At the r2SCAN level, AlB2P3 (P3m1, no. 156) (at a pressure of 8 GPa) shows an a of 3.337 Å, a c-axis length of 8.485 Å, a ρ_calc of 2.872 g/cm^3, a mean nearest-neighbour (NN) spacing of 1.998 Å, a shortest P–neighbor distance in the first coordination shell of 1.940 Å and a distance from phosphorus to the furthest atom in its first coordination sphere of 2.021 Å.

According to r2SCAN, In4As3Bi (Amm2, no. 38) has an a of 4.422 Å, a lattice constant b of 8.888 Å, a c-axis length of 12.56 Å, a ρ_calc of 6.006 g/cm^3 and a mean nearest-neighbour (NN) spacing of 2.681 Å.

At the r2SCAN level, CsNaSeF6 (P312, no. 149) (-2% equibiaxial strain in (0001)) shows an a of 5.649 Å, a c-axis length of 6.460 Å, a ρ_calc of 3.245 g/cm^3, a mean nearest-neighbour (NN) spacing of 2.099 Å, a shortest Cs–neighbor distance in the first coordination shell of 2.995 Å and a distance from cesium to the furthest atom in its first coordination sphere of 2.995 Å.

In experiments on CdGeP2 (I-42d), a = 5.741, c = 10.775 Å (chalcopyrite, 298 K) and the density is 4.48 g/cm³ (chalcopyrite). At the r2SCAN level, chalcopyrite CdGeP2 (I-42d) shows an a of 5.760 Å, a c-axis length of 10.83 Å, a ρ_calc of 4.565 g/cm^3 and a mean nearest-neighbour (NN) spacing of 2.394 Å.

Experiment gives BaBiO3 (R-3) a = 6.173, c = 15.015 Å (diffraction). Experiment gives BaBiO3 (orthorhombic) a density of 7.88 g/cm³. At the r2SCAN level, rhombohedral BaBiO3 shows an a of 6.196 Å, a c-axis length of 14.96 Å, a ρ_calc of 7.900 g/cm^3, a mean nearest-neighbour (NN) spacing of 2.264 Å, a shortest O–neighbor distance in the first coordination shell of 2.126 Å and a distance from oxygen to the furthest atom in its first coordination sphere of 2.297 Å.

According to r2SCAN, GaBAs2 (R3m, no. 160) (at a pressure of 7.5 GPa) has an a of 3.603 Å, a c-axis length of 18.06 Å, a ρ_calc of 5.650 g/cm^3, a mean nearest-neighbour (NN) spacing of 2.136 Å, a shortest B–neighbor distance in the first coordination shell of 2.035 Å and a distance from boron to the furthest atom in its first coordination sphere of 2.172 Å.

At the r2SCAN level, SrBi2ZrO6 (R3, no. 146) (at a pressure of 8 GPa) shows an a of 5.954 Å, a c-axis length of 14.15 Å, a ρ_calc of 7.946 g/cm^3, a mean nearest-neighbour (NN) spacing of 2.161 Å, a shortest O–neighbor distance in the first coordination shell of 2.043 Å and a distance from oxygen to the furthest atom in its first coordination sphere of 2.365 Å.

According to r²SCAN+D3(BJ), AcF2I (P-3m1, no. 164) has an a of 4.352 Å, a c-axis length of 11.79 Å, a ρ_calc of 6.730 g/cm^3, a mean nearest-neighbour (NN) spacing of 2.742 Å, a shortest I–neighbor distance in the first coordination shell of 3.426 Å and a distance from iodine to the furthest atom in its first coordination sphere of 3.574 Å.

At the HSE06 level, Cd4Zn3S6Se (R3m, no. 160) (at a pressure of 2 GPa) shows an a of 3.989 Å, a c-axis length of 69.50 Å, a ρ_calc of 4.769 g/cm^3, a mean nearest-neighbour (NN) spacing of 2.423 Å, a shortest Zn–neighbor distance in the first coordination shell of 2.321 Å and a distance from zinc to the furthest atom in its first coordination sphere of 2.434 Å.

At the r²SCAN+D3(BJ) level, Sn2S2SeTe (P3m1, no. 156) shows an a of 3.802 Å, a c-axis length of 12.43 Å, a ρ_calc of 5.419 g/cm^3, a mean nearest-neighbour (NN) spacing of 2.676 Å, a shortest Sn–neighbor distance in the first coordination shell of 2.613 Å and a distance from tin to the furthest atom in its first coordination sphere of 2.895 Å.

Experiment gives PbSnO3 (phase not stated) a density of 8.1 g/cm³. At the r2SCAN level, PbSnO3 (R-3, no. 148) shows an a of 5.431 Å, a ρ_calc of 7.131 g/cm^3, a mean nearest-neighbour (NN) spacing of 2.106 Å, a shortest Sn–neighbor distance in the first coordination shell of 2.068 Å and a distance from tin to the furthest atom in its first coordination sphere of 2.071 Å.

According to r²SCAN+D3(BJ), HfZr2Se3S3 (P1) has an a of 6.065 Å, a lattice constant b of 6.432 Å, a c-axis length of 6.433 Å, a ρ_calc of 5.302 g/cm^3 and a mean nearest-neighbour (NN) spacing of 2.586 Å.

At the r2SCAN level, Pb4SnTe5 (Immm, no. 71) shows an a of 4.597 Å, a lattice constant b of 6.503 Å, a c-axis length of 23.00 Å, a ρ_calc of 7.659 g/cm^3 and a mean nearest-neighbour (NN) spacing of 3.236 Å.

At the PBEsol level, LaCo3B2 (P6/mmm, no. 191) shows an a of 5.090 Å, a c-axis length of 2.960 Å, a ρ_calc of 8.434 g/cm^3, a mean nearest-neighbour (NN) spacing of 2.228 Å and an average distance between La and its 20 nearest neighbours of 2.944 Å.

In the lab, BaAl2Te4 (P4/nbm) shows a = 8.516, c = 6.713 Å (diffraction). At the HSE06 level, BaAl2Te4 (P4/nbm, no. 125) shows an a of 8.627 Å, a c-axis length of 6.723 Å, a ρ_calc of 4.657 g/cm^3, a mean nearest-neighbour (NN) spacing of 2.773 Å and an average distance between Al and its 4 nearest neighbours of 2.631 Å.

In the lab, unstrained SiSSe (phase not stated) shows a density of 2.67 g/cm³ (orthorhombic, shock-synthesised, X-ray density). At the HSE06+D3 level, SiSSe (C2/m) (-3% biaxial strain in the (001) plane) shows an a of 11.47 Å, a lattice constant b of 5.523 Å, a c-axis length of 5.731 Å, a ρ_calc of 2.890 g/cm^3, a mean nearest-neighbour (NN) spacing of 2.166 Å and a shortest S–neighbor distance in the first coordination shell of 2.120 Å.

At the r2SCAN level, Hf2WAl3 (R-3m, no. 166) shows an a of 5.258 Å, a c-axis length of 13.10 Å, a ρ_calc of 9.876 g/cm^3 and a mean nearest-neighbour (NN) spacing of 2.783 Å.

According to r2SCAN, Ba2SrO3 (Immm) (-3% uniaxial strain along [010]) has an a of 3.841 Å, a lattice constant b of 5.255 Å, a c-axis length of 11.66 Å, a ρ_calc of 5.788 g/cm^3, a mean nearest-neighbour (NN) spacing of 2.625 Å and a shortest Ba–neighbor distance in the first coordination shell of 2.632 Å.

At the HSE06 level, PbHfO3 (Ima2, no. 46) shows an a of 5.527 Å, a lattice constant b of 9.916 Å, a c-axis length of 5.563 Å, a ρ_calc of 9.449 g/cm^3 and a mean nearest-neighbour (NN) spacing of 2.120 Å.

At the HSE06 level, ordered Mg0.5Hg0.5Te (P-4m2, no. 115) shows an a of 4.624 Å, a c-axis length of 6.460 Å, a ρ_calc of 5.772 g/cm^3, a mean nearest-neighbour (NN) spacing of 2.809 Å, a shortest Te–neighbor distance in the first coordination shell of 2.798 Å and a distance from tellurium to the furthest atom in its first coordination sphere of 2.843 Å.

According to r2SCAN, Ru2NiAl2 (I4mm, no. 107) has an a of 2.955 Å, a c-axis length of 14.64 Å, a ρ_calc of 8.175 g/cm^3, a mean nearest-neighbour (NN) spacing of 2.534 Å and an average distance between Ni and its 14 nearest neighbours of 2.710 Å.

Measurements on WO3 (P21/c) at ambient pressure find a density of 7.16 g/cm³. Measurements on WO3 (monoclinic, P21/c) find a = 7.297, b = 7.528, c = 7.68 Å (powder, P21/n setting, XRD Rietveld refinement, on the paper's own axes). At the r2SCAN level, monoclinic WO3 (P21/c, no. 14) (at a pressure of 5 GPa) shows an a of 7.406 Å, a lattice constant b of 7.224 Å, a c-axis length of 10.15 Å, a ρ_calc of 7.931 g/cm^3, a distance from oxygen to the furthest atom in its first coordination sphere of 1.987 Å and a relative volume variation of -9.819 %.

Measurements on unstrained NbS2 (2H, P63/mmc) find a = 3.31, c = 11.89 Å. Measurements on unstrained NbS2 (hexagonal, P63/mmc) find a density of 4.41 g/cm³. At the r²SCAN+D3(BJ) level, 2H-NbS2 (+1.2% equibiaxial strain in (0001)) shows an a of 3.373 Å, a c-axis length of 11.88 Å, a ρ_calc of 4.455 g/cm^3, a mean nearest-neighbour (NN) spacing of 2.482 Å, a shortest Nb–neighbor distance in the first coordination shell of 2.482 Å and a distance from niobium to the furthest atom in its first coordination sphere of 2.482 Å.

Experiment gives Sr2Sb (I4/mmm) a = 5.002, c = 17.405 Å (diffraction). At the r2SCAN level, Sr2Sb (I4/mmm, no. 139) shows an a of 5.056 Å, a c-axis length of 17.78 Å, a ρ_calc of 4.340 g/cm^3, a mean nearest-neighbour (NN) spacing of 3.383 Å and an average distance between Sb and its 9 nearest neighbours of 3.544 Å.